Computed values

According to DFT-PBEsol, ZrMo2O8 in Pmn21 (+1% uniaxial strain along [001]) has a total energy per atom referenced to zero strain of 0.489 meV/atom and a uniaxial stress σ (positive in tension) of 0.867 GPa. At the DFT-PBEsol level, BiCsSTe in R3m, rhombohedral shows a minimum optical phonon frequency ω_min at the Γ point (imaginary modes negative) of 43.80 1/cm, an average electronic part of the relative permittivity of 9.893 and an isotropically averaged refractive index n(λ → ∞) of 3.145. At the PET-OMat-S (machine-learned potential) level, HfAuIn in F-43m shows a B_0 of 113 GPa. At the DFT-PBEsol level, Li₄OI₂ in I4/mmm, tetragonal (same cell size and shape as Li₄OBr₂) shows a minimum optical phonon frequency ω_min at the Γ point (imaginary modes negative) of 87.27 1/cm, an average electronic part of the relative permittivity of 4.867, an isotropically averaged refractive index n(λ → ∞) of 2.206 and a double refraction (n_e − n_o) of -0.008. According to MS1, TiAl5 in R-3c has an atomic volume of 16.3 Å³/atom. At the SG4 level, Ca2ZnCdSi2 in C2/m shows an atomic volume of 21.4 Å³/atom. According to DFT-PBEsol, AuNi₂La₃ in P4/mmm, tetragonal has an elastic stiffness coefficient c33 of 102.2 GPa, an elastic stiffness coefficient c44 of 7.91 GPa, a Voigt-Reuss-Hill Poisson ratio ν_VRH of 0.415, a longitudinal sound speed in the polycrystalline material of 3.142 km/s, a polycrystalline shear wave velocity of 1.200 km/s and a θ_D^el of 143.4 K. At the PET-OMAD-S (machine-learned potential) level, Cu in Fm-3m (+1% uniaxial strain along [001]) shows an atomic volume of 11.3 Å³/atom. As measured, unstrained Cu (Fm-3m) has a volume of 11.50 Å³/atom (diffraction). At the DFT-r2SCAN level, Ga₃InP₄ in Pm, monoclinic shows a minimum optical phonon frequency ω_min at the Γ point (imaginary modes negative) of 62.04 1/cm. According to DFT-PBEsol, Al₂InYN₄ in I-4, tetragonal has a static dielectric constant κ of 11.4. According to SevenNet-0 (machine-learned potential), Zn₃Ca₂SSe₄ in R3m, rhombohedral has an atomic volume of 27.3 Å³/atom. At the DFT-r2SCAN level, Sn₂Ag in Fm-3m, cubic (+1.6% equibiaxial strain in (111)) shows a density of electronic states g(E) within roughly 0.2 eV on either side of the Fermi level of 0.463 states/eV per atom, an average v_F of 10.61 10⁵ m/s and an avg. in-plane stress (+ = tension) of -0.160 GPa. At the optB88-vdW level, Pt₂ZrS₂Te₄ in P3m1, trigonal (+2.25% equibiaxial strain in (0001)) shows a density of electronic states g(E) within roughly 0.2 eV on either side of the Fermi level of 0.488 states/eV per atom, a total energy per atom referenced to zero strain of 9.215 meV/atom and an avg. in-plane stress (+ = tension) of 2.524 GPa. According to TM, Ga₂Pb₂O₅ in Ima2, orthorhombic has a hole effective mass (harmonic mean over directions) of 0.669 m0. According to DFT-r2SCAN, LiYS2 in I41/amd (-1.6% biaxial strain in the (001) plane) (remark: without LO-TO splitting) has a highest-frequency Γ mode without LO–TO splitting of 323 1/cm. According to DFT-r2SCAN, Ag2GeSn in P4/mmm has a crystal density of 8.543 g/cc, a mean NN distance of 3.031 angstrom, a unit-cell edge length a of 4.286 angstrom, a cell length c of 4.307 angstrom and a mean bond length between the Ge site and its 12 nearest neighbours of 3.036 angstrom. According to DFT-HSE06, wurtzite InAs in P6₃mc, hexagonal has a computed min. direct gap of 0.448 eV. As measured, InAs (wurtzite, P63mc) has a band gap of 0.48 eV (nanostructure, 10 K, polarized photocurrent spectroscopy). At the DFT-PBEsol level, Cu₂SrTe₂ in I4/mmm, tetragonal ([100] axis strained uniaxially by -1.2%) shows a total energy per atom referenced to zero strain of 1.040 meV/atom and a uniaxial stress σ (positive in tension) of -1.131 GPa. According to DFT-r2SCAN, CaCu2Se2 in P-3m1 (remark: without LO-TO splitting) has a highest-frequency Γ mode without LO–TO splitting of 217 1/cm. According to DFT-r2SCAN, CoRu₄Mo in R3, rhombohedral (+0.8% equibiaxial strain in (0001)) has an atomic volume of 13.4 Å³/atom. According to HISS, In₃V₂Nb in C2/m, monoclinic has a density of electronic states g(E) within roughly 0.2 eV on either side of the Fermi level of 0.401 states/eV per atom. At the DFT-r2SCAN level, Zn₃CdMg₂Te₆ in P3m1, trigonal (+1.6% equibiaxial strain in (0001)) shows a strain along the (0001) plane normal of -1.053 %. According to DFT (LDA), SnHgNa₂S₄ in I-4, tetragonal (remark: doubtful: it includes the strain energy of another functional's geometry) has a formation energy of -0.74 eV per atom. At the DFT-HSE06 level, Ta2AuGa in Cmm2 (remark: doubtful: it includes the strain energy of another functional's geometry) shows a formation energy of -0.14 eV per atom. According to DFT-PBEsol, alpha-SnS in Pnma (at 3 GPa) has an atomic volume of 21.9 Å³/atom. Experiment gives SnS (Pnma) at ambient pressure a volume of 24.19 Å³/atom (diffraction). At the SevenNet-l3i5 (machine-learned potential) level, PbBaF₆ in R-3, rhombohedral shows a formation energy of -2.75 eV per atom. At the DFT-PBEsol level, Cs2TiSe3 in Cmcm (remark: doubtful) shows a hole effective mass (harmonic mean over directions) of 0.420 m0. At the DFT-r2SCAN level, Ga₂RuLi in Fm-3m, cubic shows a formation energy of -0.36 eV per atom. At the DFT-HSE06 level, Al₂RhRu₂Ti in Cmmm, orthorhombic (remark: without LO-TO splitting) shows a highest-frequency Γ mode without LO–TO splitting of 352 1/cm. According to DFT-HSE06, L12 Pd₃Ti in Pm-3m, cubic (-2% equibiaxial strain in (001)) has a minimum optical phonon frequency ω_min at the Γ point (imaginary modes negative) of 123.9 1/cm. According to PET-OMat-S+D3(BJ) (machine-learned potential), CaAgSCl in R-3m (remark: without LO-TO splitting) has a highest-frequency Γ mode without LO–TO splitting of 296 1/cm. At the DFT-r2SCAN level, RhMgKH₆ in F-43m, cubic shows a formation energy of -0.28 eV per atom.